{"compound": "Al2 H8 Mg1", "space_group": "C2/m", "method": "r2SCAN meta-GGA", "calculated minimum direct band gap [eV]": 3.94}
{"compound": "Mg4ZnS5", "space_group": "R-3m", "method": "HSE06 hybrid DFT", "calculated minimum direct band gap [eV]": 3.37}
{"compound": "Ac2ZnZrO6", "space_group": "C2/m", "method": "HSE06 hybrid DFT", "calculated minimum direct band gap [eV]": 6.00, "crystallographic density D_x [g/cm^3]": 8.46}
{"compound": "Na1 Sb1 Te2", "space_group": "P63mc", "lab value": "Na1 Sb1 Te2 (alloy, Fm-3m): band gap 0.47 eV", "method": "r2SCAN meta-GGA", "calculated minimum direct band gap [eV]": 1.22}
{"compound": "BeF2", "space_group": "Fd-3m", "lab value": "BeF2 (amorphous): density 1.986 g/cm³ (298 K)", "method": "HSE06 hybrid DFT", "calculated minimum direct band gap [eV]": 9.92, "crystallographic density D_x [g/cm^3]": 1.73, "decomposition energy ΔE_d (compound minus competing phases) [meV/atom]": -1995}
{"compound": "Ba2 Cr2 Cs1 F11", "space_group": "I4/mmm", "method": "r2SCAN meta-GGA", "calculated minimum direct band gap [eV]": 3.62}
{"compound": "Bi2 K3 Sc1", "space_group": "Ibam", "method": "HSE06 hybrid DFT", "calculated minimum direct band gap [eV]": 1.17}
{"compound": "KZnSb", "space_group": "P63/mmc", "method": "DFT (PBE)", "calculated minimum direct band gap [eV]": 0.43}
{"compound": "Cl2 Pt4 Se3", "space_group": "I-4m2", "method": "HSE06 hybrid DFT", "calculated minimum direct band gap [eV]": 1.48}
{"compound": "KAlSi", "space_group": "Pnma", "method": "LAK", "calculated minimum direct band gap [eV]": 0.85}
{"compound": "B1 H4 Na1 O4", "space_group": "Cc", "method": "HSE06 hybrid DFT", "calculated minimum direct band gap [eV]": 6.91}
{"compound": "Hf3 N3 O4 Ta1", "space_group": "R3m", "method": "HSE06 hybrid DFT", "calculated minimum direct band gap [eV]": 4.49, "crystallographic density D_x [g/cm^3]": 8.22, "decomposition energy ΔE_d (compound minus competing phases) [meV/atom]": 276}